DFT results

crystal & space group & case & functional & remark & result & observed \\
\hline
GaAl2As3 & Imm2 & neutral Li interstitial, 30-atom cell & GGA-PBEsol & - & largest host-atom relaxation distance 0.059 Å & - \\
LiBiCl2Br2 & Cmmm & sheet, 1 layer & PBE0@PBE & - & calculated direct band gap 4.821 eV & - \\
WC-type molybdenum monophosphide(11-20) surface & - & film 6.4 angstroms in thickness & DFT-LDA & - & D(E) averaged from about 0.2 eV below to about 0.2 eV above E_F 0.739 states/eV per atom & - \\
rock-salt zirconium(III) nitride & - & C dopant on a N site, 1-in-16 replacement & r2SCAN+rVV10 & doubtful & substitution energy 1.51 eV & - \\
monoclinic ordered PtGe0.5Si0.5 & No. 11 & - & GGA-PBEsol & - & lattice constant a 5.662 Å; lattice parameter b 3.640 Å; c lattice constant 6.050 Å; D_calc 13.07 g/cm3; mean distance to the closest neighbouring atom 2.445 Å; lattice parameter β (conventional cell) 90.26 degrees & - \\
Ga3In3Se4S2 & - & 2D sheet & r²SCAN & doubtful: it includes the strain energy of another functional's geometry & ΔE_mix vs. isostructural 2D In3Se2S and 2D Ga3Se2S 17.45 meV/atom & - \\
monoclinic Ni6Pd3Fe2Mn & No. 6 & neutral Fe-on-Pd antisite (next to 2 Fe, 2 Mn, 6 Ni and 2 Pd), simulation box of 24 atoms & GGA-PBEsol & - & average outward movement of the atoms coordinating the defect site -0.036 Å; largest host-atom relaxation distance 0.056 Å & - \\
W3Mo4 & C2/m & - & EAM (force field) & without LO-TO splitting & top zone-centre optical mode 270 1/cm & - \\
cubic gallium mononitride(1 1 0) surface & - & film 9.5 angstroms in thickness & GGA-PBEsol & - & E_surf 1.94 J/m² & - \\
orthorhombic NiPdGe2(1 0 0) surface & No. 31 & film 14.3 angstroms in thickness & PET-OMat-S (machine-learned potential) & - & E_surf 1.10 J/m² & - \\
orthorhombic ordered Ge0.5Si0.5O2 & No. 65 & N dopant on an O site (next to 1 Ge and 2 Si), biaxial ε_∥ = +2% on (001) ≡ {001}_tet, 25% N & GGA-PBEsol & - & net μ_spin per cell 1 μ_B & - \\
B2 PtAl & Pm-3m & (110) surface, 15.3 Å film & WC & doubtful: it includes the strain energy of another functional's geometry & E_surf 1.23 J/m² & - \\
AuCu3-type Sn3Y & No. 221 & Hf dopant on an Y site, doped with 12.5% hafnium & r²SCAN & - & D(E) averaged from about 0.4 eV below to about 0.4 eV above E_F 0.483 states/eV per atom & - \\
Ti2WSi6 & C2/m & - & PET-MAD-S 1.6 (machine-learned potential) & - & VRH shear modulus G 109.2 GPa; Young's modulus (Voigt–Reuss–Hill average) 261.0 GPa; Poisson's ratio (Voigt–Reuss–Hill average) 0.195; polycrystalline longitudinal sound velocity 6.917 km s⁻¹; speed of sound (shear waves, polycrystal) 4.258 km s⁻¹; Debye characteristic temperature from elastic data 584.2 K & - \\
trigonal AlGaInP3 & No. 156 & Sn dopant on an In site, 1-in-4 replacement & PBEsol+D3 & doubtful: it includes the strain energy of another functional's geometry & substitution energy 1.01 eV & - \\
wurtzite gallium monoarsenide & No. 186 & - & CHGNet 0.3.0 (machine-learned potential) & - & cell volume per atom 24.1 Å3/atom & GaAs (F-43m): volume = 22.59 Å³/atom (diffraction) \\
orthorhombic Al3YN4 & No. 47 & - & PET-OMat-S (machine-learned potential) & - & cell volume per atom 10.2 Å3/atom & - \\
Cs2TeI6 & Fm-3m & (111) surface, 13.4 Å film & SCAN & doubtful: it includes the strain energy of another functional's geometry & E_surf 0.07 J/m² & - \\
orthorhombic Al2GaP3(0 1 0) surface & No. 44 & film 5.8 angstroms in thickness & GGA-PBEsol & - & E_vac − E_VBM 5.53 eV & - \\
monoclinic ordered Zr0.5Ti0.5SiGe & No. 3 & Sc dopant on a Zr site (next to 6 Ge and 4 Si), 1-in-4 replacement & GGA-PBEsol & - & D(E) averaged from about 0.4 eV below to about 0.4 eV above E_F 0.388 states/eV per atom & - \\
monoclinic GaAl2In2Y3N8 & No. 8 & neutral interstitial Ga, simulation box of 32 atoms & GGA-PBEsol & - & largest host-atom relaxation distance 1.395 Å & - \\
rhombohedral ordered In0.2Al0.8P0.4As0.6 & No. 160 & neutral As-on-P antisite (next to 3 Al and 1 In), simulation box of 30 atoms & HSE06@PBE & - & calculated width of the largest electronic gap close to E_F 1.414 eV; calculated energy gap between occupied and unoccupied states 1.414 eV & - \\
orthorhombic ordered W0.5Mo0.5Si2 & No. 65 & - & PET-MAD-S 1.6 (machine-learned potential) & - & minimum optical phonon frequency ω_min at the Γ point (imaginary modes negative) 196.2 1/cm & - \\
monoclinic ordered Hf0.2Ti0.8N & No. 12 & C dopant on a N site (next to 2 Hf and 4 Ti), 1-in-15 replacement & r²SCAN & - & D(E) averaged from about 0.4 eV below to about 0.4 eV above E_F 0.387 states/eV per atom & - \\
orthorhombic Ag5Zn3 & No. 38 & - & GGA-PBEsol & - & cell volume per atom 15.6 Å3/atom & - \\
trigonal Pd2Pt & No. 164 & Co dopant on a Pd site (next to 12 Pd), 1-in-16 replacement & PET-OMat-S (machine-learned potential) & - & substitution energy 0.11 eV & - \\
orthorhombic NaGe2N3 & No. 36 & Si dopant on a N site (4-fold site), 1-in-18 replacement & HSE06@PBE & - & calculated width of the largest electronic gap close to E_F 1.718 eV; calculated energy gap between occupied and unoccupied states 1.718 eV; net μ_spin per cell 1 μ_B; maximum atom-resolved spin moment 0.228 μ_B & - \\
ordered ZrNCl0.75Br0.25 & - & neutral Br-on-Cl antisite (site 2 of 2) in a sheet, simulation box of 36 atoms & GGA-PBE & doubtful & electron affinity (EA) 4.77 eV & - \\
ZrTiVN3 & P3m1 & (11-20) surface, 9.1 Å film & GGA-PBE & - & calculated energy band gap 0.00 eV & - \\
cubic Bi3LaSe4 & No. 221 & - & LDA (VWN) & - & calculated energy band gap 0.00 eV & - \\
Li2Si & R-3m & Zn substituting for Li (11-fold site), 1 in 16 & PW91 & - & D(E) averaged from about 0.4 eV below to about 0.4 eV above E_F 0.198 states/eV per atom & - \\
potarite (PdHg) & P4/mmm & (110) surface, 6.3 Å film & DFT-LDA & - & E_vac − E_F 4.85 eV & - \\